Calculated properties

MgZn₂SeTe₂ (#44), using the CdZn₂SeTe₂ cell parameters; HSE06; calculated electronic band gap 2.42 eV
silver thallium bismuth oxide (Ag₃Tl₂BiO₆) (#12); r2SCAN; calculated electronic band gap 1.38 eV
La₂InGe₃Al₄ (#38); HSE06; calculated electronic band gap 0.00 eV
KNi2Se2 (I4/mmm), at 8 GPa; HISS (remark: doubtful: it relaxed to a cell whose proportions differ from the given one's by over 8%); calculated electronic band gap 0.00 eV [experiment: KNi2Se2 (I4/mmm) at ambient pressure: band gap = 0 eV (a metal, no gap)]
monoclinic ZrO₂ (#14), -1.2% [010] uniaxial strain; GW (G₀W₀@HSE06); calculated electronic band gap 5.73 eV [experiment: unstrained ZrO2 (P21/c): band gap = 5.5 eV]
AgMgBi intermetallic (#12); HSE06; calculated electronic band gap 0.00 eV
strontium nickel silicide (SrNiSi) (#129), (001) biaxial strain, ε = -0.5%; HSE06; calculated electronic band gap 0.00 eV
V2MoPd (P4/mmm); LDA (VWN); calculated electronic band gap 0.00 eV
barium calcium telluride (Ba₃CaTe₄) (#123); HSE06; calculated electronic band gap 2.25 eV
CH₄ (#217), at 0.5 gigapascals; DD-r²SCANH; calculated electronic band gap 12.72 eV
hafnium zirconium oxide (HfZrO₄) (#7), (001) biaxial strain, ε = +0.5%; HSE06; calculated electronic band gap 5.54 eV
SrAg2Ge2 (I4/mmm); HSE06; calculated electronic band gap 0.00 eV
Rb2Li2ThO4 (C2/m), +2.25% biaxial strain in the (010) plane, other dimensions held; DSH; calculated electronic band gap 6.57 eV
YIn intermetallic (#221), using the YAg cell parameters; r²SCAN+D3(BJ); calculated electronic band gap 0.00 eV
indium gallium phosphide (InGa₃P₄) (#156); vdW-DF3-opt1; calculated electronic band gap 0.75 eV
GaAlAsBi (P3m1), on the lattice of GaAlAsSb; TASK; calculated electronic band gap 0.66 eV
L12 MnNi₃ (#221), +1% [110] uniaxial strain; HSE06; calculated electronic band gap 0.00 eV [experiment: unstrained MnNi3 (ordered fcc, Pm-3m): band gap = 0 eV (metallic, no gap)]
NiAs-type MgSe (P63/mmc); HSE06; calculated electronic band gap 3.35 eV [experiment: MgSe (zinc blende, F-43m): band gap = 4.05 eV (300 K)]
Al₄Sb₃P (#215); r2SCAN; calculated electronic band gap 1.21 eV
Mg₄Zn₄S₇Se (#156); DD-RSH-CAM; calculated electronic band gap 3.92 eV
indium aluminum nitride (InAl₄N₅) (#166), at 8 gigapascals; HSE06; calculated electronic band gap 4.49 eV [experiment: Al0.8In0.2N (alloy, P63mc): band gap = 4.44 eV (film, in the basal plane, 300 K, spectroscopic ellipsometry)]
strontium zirconium nitride (SrZrN₂) (#166), (0001) biaxial strain, ε = +1.2%; PBEsol; calculated electronic band gap 0.25 eV
In3Al2P3As2 (R3m); HSE06; calculated electronic band gap 1.44 eV
scandium antimonide (Sc₃Sb) (#223); r2SCAN; calculated electronic band gap 0.00 eV